Formula & Symmetry & Case & experiment & Method & Remark & Result \\
\hline
ScZrGa$_{2}$ & Pmmm, no. 47 & (110) facet, 9.6 Å slab & - & GGA-PBEsol & - & work function 4.0 eV \\
TiW$_{2}$ & Cmmm, no. 65 & (010) facet, 6.7 Å slab & - & r²SCAN & - & work function 4.7 eV \\
anti-Ruddlesden-Popper Ca$_{4}$P$_{2}$O & - & - & a = 4.497 Å & r²SCAN & - & unit-cell parameter a 4.486 Å; c-axis length 15.04 Å; mass density 2.615 g cm⁻³; mean distance to the closest neighbouring atom 2.525 Å; min. internuclear distance 2.243 Å \\
Janus PtSSe & P3m1, no. 156 & freestanding sheet, 3 ML & - & DFT-LDA & doubtful & density of electronic states g(E) within roughly 0.2 eV on either side of the Fermi level 0.147 states/eV per atom \\